Computed values

Task: estimate the r²SCAN+D4 result for Mo2PoO8 in P-3m1.
Answer: V/N 14.5 Å³ per atom

Task: estimate the HSE06 hybrid DFT result for ordered LiMg0.5Zn0.5Sb in Pmc21, #26.
Answer: V/N 22.1 Å³ per atom

Task: estimate the r²SCAN+rVV10 result for LuBi2O4Cl in P4/mmm, #123.
Answer: V/N 16.1 Å³ per atom
As measured, it has a volume of 16.18 Å³/atom (diffraction).

Task: estimate the r²SCAN+U result for Li2FeF5 in Cm, #8.
Answer: V/N 10.7 Å³ per atom